Compound  Symmetry  System  Functional  Result  experiment
AgAu2TeSe3I  No. 8  +3% uniaxial strain along [001]  r²SCAN+SOC  atomic volume 29.4 Å3/atom  -
CsNdO2  No. 166  at 8 GPa  r2SCAN  atomic volume 18.4 Å3/atom  CsNdO2 (P63/mmc) at ambient pressure: volume 20.03 Å³/atom (diffraction)
Ti3PtS4Se2Te2  P1  -  rVV10  K0 35 GPa  -
Hf2ZrCN2  No. 156  -  HSE06  atomic volume 12.0 Å3/atom  -